DFT results

When LiGaO₂ (P4/mmm) is calculated with HSE06@PBE, the calculated energy gap is 3.26 eV. Measurements on LiGaO2 (Pna21) find a band gap of 5.6 eV (powder, optical band gap).
When TaHf₄C₂N₃ (R3̄m) (+0.8% (0001) biaxial strain) is calculated with TPSS, the calculated energy gap is 0.00 eV.
When FePtNi₂ (R3̄m) (+0.5% [0001] uniaxial strain) is calculated with PBEsol, the calculated energy gap is 0.00 eV.
When wurtzite CdS is calculated with PBEsol, the calculated energy gap is 1.03 eV. Experimentally, it has a band gap of 2.42 eV (hexagonal).
When K4HBr3 (P4/mmm) is calculated with PBE0@PBE, the calculated energy gap is 5.00 eV.
When spinel Lu₂CdSe₄ is calculated with HSE06@PBE, the calculated energy gap is 1.48 eV.
We ran PBE on Ga₇AlAs₈ (P3m1) and found that its calculated energy gap is 0.63 eV.
We ran LDA on PHF₂ (P2₁2₁2₁) and found that its calculated energy gap is 2.92 eV.
We ran revPBE on PtPd₂NiSi₄ (Pm) (-2.4% (001) biaxial strain) and found that its calculated energy gap is 0.00 eV.
When Pt₂Al₃ (P3̄m1) is calculated with PBEsol+SOC, the calculated energy gap is 0.00 eV.
We ran optB88-vdW on ZrMo₂ReS₈ (P3m1) (-2.4% (0001) biaxial strain) and found that its calculated energy gap is 0.00 eV.
We ran PBEsol on ZnCo₂Ge (Fm3̄m) (lattice parameters set to FeCo₂Ge values) and found that its calculated energy gap is 0.00 eV.
We ran r2SCAN+D3(BJ) on demicheleite-(Cl) (BiSCl) (Pnma) (+1% (001) biaxial strain) and found that its calculated energy gap is 2.12 eV. Experimentally, unstrained BiSCl (Pnma) has a band gap of 1.89 eV (experimental value quoted from Springer Materials).
We ran PBE on R8 Ge (+3% (0001) biaxial strain) and found that its calculated energy gap is 0.00 eV.
When Y3CCl5 (P-62m) is calculated with rSCAN, the calculated energy gap is 1.32 eV.
We ran LAK on Zr₄GeSb₇ (Pm) (+1.6% (001) biaxial strain) and found that its calculated energy gap is 0.00 eV.